* Mg2As2O7 in P21/c, #14: DFT (r2SCAN) compression modulus 102 GPa
* NiGaSi in F-43m, #216: DFT (r2SCAN) compression modulus 150 GPa
* Mo2Ga3 in P4/m, #83: DFT (r2SCAN) compression modulus 170 GPa
* Mg5Zn4O9 in P-3m1, #164: DFT (r2SCAN) compression modulus 178 GPa
* Ti3Mo2Tc2 in I4/mmm, #139: DFT (r2SCAN) compression modulus 206 GPa
* calcite-type AlBO3 in R-3c, #167: DFT (r2SCAN) compression modulus 227 GPa; vs experiment: bulk modulus = 207.2 GPa (synchrotron powder XRD in a diamond anvil cell at room temperature)
* TlIr3O6 in Cmcm, #63: DFT (r2SCAN) compression modulus 67 GPa
* TlCoRhO4 in Pmmn, #59: DFT (r2SCAN) compression modulus 89 GPa
* Na2ReO4 in I4/mmm: DFT (r2SCAN) compression modulus 108 GPa
* TlCaAl3Si5O16 in P-1: r²SCAN+rVV10 compression modulus 71 GPa
* PdAuBi3 in Pm, #6: r²SCAN+rVV10 compression modulus 68 GPa
* HfTi2TaVC5 in Cm, #8: DFT (r2SCAN) compression modulus 269 GPa
* Y2Th2UO10 in R-3m, #166: DFT (r2SCAN) compression modulus 185 GPa
* CdAl2GeAs4 in P-42m, #111: DFT (r2SCAN) compression modulus 68 GPa
* Sb2O3 in P21/c, #14: DFT (r2SCAN) compression modulus 17 GPa; vs experiment: Sb2O3 (Pccn): bulk modulus = 27 GPa (powder, high-pressure X-ray diffraction)
* BiScS3 in R3c, #161: DFT (r2SCAN) compression modulus 63 GPa
* PbCl2-type SrF2: DFT (r2SCAN) compression modulus 74 GPa; vs experiment: bulk modulus = 74 GPa (powder, diamond-anvil X-ray diffraction)
* Na2Th2Ir5Si5 in P4/nmm, #129: DFT (r2SCAN) compression modulus 65 GPa
* ReSeS in F-43m: r²SCAN+rVV10 compression modulus 102 GPa
* Fe3CoAs8 in P2/m: DFT (r2SCAN) compression modulus 131 GPa
* AgV2O6 in P-1, #2: r²SCAN+U compression modulus 100 GPa
* PrRuSi in P4/nmm: DFT (r2SCAN) compression modulus 79 GPa
* NbGaSi in Fdd2, #43: r²SCAN+rVV10 compression modulus 162 GPa
* Mg3WN4 in Pmn21: r²SCAN+rVV10 compression modulus 132 GPa
* Ba2Cu2O3 in C2/m, #12: DFT (r2SCAN) compression modulus 52 GPa
* KInMo3O8 in P63mc, #186: DFT (r2SCAN) compression modulus 58 GPa
* olivine-type Ca2SiS4: r²SCAN+rVV10 compression modulus 48 GPa
* BaHf12Se8 in P4/mmm, #123: DFT (r2SCAN) compression modulus 54 GPa
* Ba4Ir6O19 in I23, #197: r²SCAN+rVV10 compression modulus 124 GPa
* Pd3Al4Ge in R3m: DFT (r2SCAN) compression modulus 132 GPa
* La4Ge4O5N6 in P213, #198: DFT-PBEsol compression modulus 101 GPa
* ScCoSi in P-62m, #189: DFT (r2SCAN) compression modulus 124 GPa